r2SCAN+rVV10 gives Ta4W (I4/m) a volume of 17.4 Å³ per atom.

r²SCAN gives ZnNi2O3(O2) (C2/m) a volume of 10.6 Å³ per atom.

r2SCAN+rVV10 gives SrLaBi (I4/mmm) a volume of 36.1 Å³ per atom.

r²SCAN gives Bi6NpO12 (R-3) a volume of 16.3 Å³ per atom.

r2SCAN+U gives zinc iodate (P21) a volume of 14.9 Å³ per atom.

r²SCAN predicts that Na5GaGe2 (P21/m) has a volume of 26.3 Å³ per atom.

r2SCAN+rVV10 predicts that FeCo6 (R-3) has a volume of 10.8 Å³ per atom.

r²SCAN gives Sr2CuGeSi2 (Fmmm) a volume of 23.0 Å³ per atom.

r2SCAN+rVV10 gives cubic perovskite AgMgF3 a volume of 11.8 Å³ per atom.

r²SCAN predicts that L21 Co2HfAl has a volume of 13.7 Å³ per atom.

r²SCAN gives BaAlGeF (P4/nmm) a volume of 22.1 Å³ per atom.

r2SCAN+rVV10 predicts that AsS2 (P21) has a volume of 22.7 Å³ per atom.

PBEsol gives AgGaSiO4 (R3c) a volume of 18.5 Å³ per atom.

r²SCAN predicts that UOsGa3 (Pm-3m) has a volume of 17.5 Å³ per atom.

r²SCAN gives indium antimonate (P21/c) (spin-restricted) a volume of 12.2 Å³ per atom.

As measured, Sr2CuO2Br (R-3m) has a volume of 22.21 Å³/atom (diffraction). HSE06 predicts that Sr2CuO2Br (R-3m) has a volume of 22.4 Å³ per atom.

r²SCAN gives HgCd4Te5 (R3m) a volume of 35.3 Å³ per atom.

r²SCAN gives PrCuZn (Pnma) a volume of 20.2 Å³ per atom.

r²SCAN gives Li2Ni3F8 (P4332) a volume of 11.2 Å³ per atom.

In experiments on LaTe2 (P4/nmm), the volume is 31.74 Å³/atom (diffraction). r2SCAN+rVV10 gives LaTe2 (Pma2) a volume of 32.0 Å³ per atom.

When CuAlSe2 (I-42d) is measured, the volume is 21.54 Å³/atom (diffraction). HSE06+D3 gives chalcopyrite copper aluminum diselenide a volume of 21.0 Å³ per atom.

r2SCAN+rVV10 predicts that Ba2MgAg3Bi4 (P-4m2) has a volume of 29.4 Å³ per atom.

optB86b-vdW predicts that Hf2ON (R-3m) has a volume of 11.7 Å³ per atom.

r2SCAN+rVV10 predicts that Bi4SeS2 (R-3m) has a volume of 29.1 Å³ per atom.

In experiments on RuP4 (P-1), the volume is 15.44 Å³/atom (diffraction). r2SCAN+rVV10 predicts that triclinic ruthenium tetraphosphide has a volume of 15.5 Å³ per atom.

r²SCAN gives Sc3Sb2As (Immm) a volume of 23.8 Å³ per atom.

In experiments on Ba4Au3Si20 (Pm-3n), the volume is 20.96 Å³/atom (diffraction). r²SCAN predicts that Ba4Au3Si20 (Pm-3n) has a volume of 21.2 Å³ per atom.

r2SCAN+rVV10 gives PtAsP (P213) a volume of 16.7 Å³ per atom.

r²SCAN predicts that Ti4InAlN2 (P-3m1) has a volume of 13.7 Å³ per atom.

r2SCAN+rVV10 gives Cs2Li2TiO4 (P-1) a volume of 16.6 Å³ per atom.

r²SCAN predicts that Zr4Al2S (I-42d) has a volume of 19.7 Å³ per atom.

Experimentally, V5Ge3 (P63/mcm) has a volume of 14.23 Å³/atom (diffraction). r²SCAN predicts that V5Ge3 (I4/mcm) has a volume of 13.8 Å³ per atom.